Simulation summary

- NTe₂TiZr in R3m, #160, free-standing 2D crystal, 1L nanosheet: r²SCAN (remark: doubtful: it includes the strain energy of another functional's geometry) ΔH_f -1.1 eV/atom
- vacancy-ordered double perovskite Cl₆Cs₂W(111) in Fm3̄m, #225, film 12.2 angstroms in thickness: GGA-PBEsol work function 3.9 eV
- anatase-type O₂Zr: LDA+U calculated band-gap energy 3.9 eV [measured: O2Zr (phase not stated): band gap 5.8 eV (gate oxide)]
- brookite (O₂Ti), (010)-oriented surface, film 13.9 angstroms in thickness: GGA-PBE mean distance to the closest neighbouring atom 1.878 angstrom, separation of the film's two opposite outermost atomic planes 13.50 angstrom, shortest nearest-neighbor distance 1.792 angstrom
- MoSe₂, neutral molybdenum-on-selenium antisite (Mo(Se)) in a sheet, supercell of 36 atoms at an in-plane biaxial strain of -1%: vdW-DF2 (remark: doubtful) electron affinity χ 4.6 eV
- CdTe(110), film 9.2 angstroms in thickness: GGA-PBEsol ionization potential 5.3 eV [measured: ionisation energy 5.78 eV ((110) face)]
- Ge7Si5 in Cm: GGA-PBEsol ΔH_f 0.0 eV/atom
- HfO₂(100) in P4₂/nmc, #137, film 8.9 angstroms in thickness: r2SCAN+D3(BJ) surface energy per unit area 1.9 J/m2
- B₂NP in P3m1, #156: LAK calculated largest energy gap near the Fermi level 0.977 eV, calculated energy separation between the highest filled and lowest empty states 0.977 eV
- ordered Mg₀.₆Zn₀.₄O(110) in I4/mmm, #139, film 8.6 angstroms in thickness: GGA-PBE electron affinity χ 2.9 eV
- S₄SnTi in P2/m, #10, free-standing 2D crystal, 2L: r2SCAN+rVV10 cleavage energy 0.3 J/m2
- Cd₂STe₂Zn(112̄0) in P3m1, #156, film 8.6 angstroms in thickness: r²SCAN calculated band-gap energy 1.9 eV
- Pd₃Zn(0001) in P6₃/mmc, #194, film 9.0 angstroms in thickness: GGA-PBEsol work function 5.0 eV
- MgO₃Si(001) in C2/m, #12, film 11.0 angstroms in thickness: revPBE ionization potential 5.8 eV
- WP2 in Cmc21, S substituting for P (4-fold site), 1 in 24: r2SCAN+SOC (remark: doubtful: it includes the strain energy of another functional's geometry) substitution energy 0.3 eV
- ReRu3 in P63/mmc, (0001) surface, 4.3 Å film: RPBE near-Fermi-level density of states (DOS, window half-width ≈ 0.2 eV) 1.237 states/eV per atom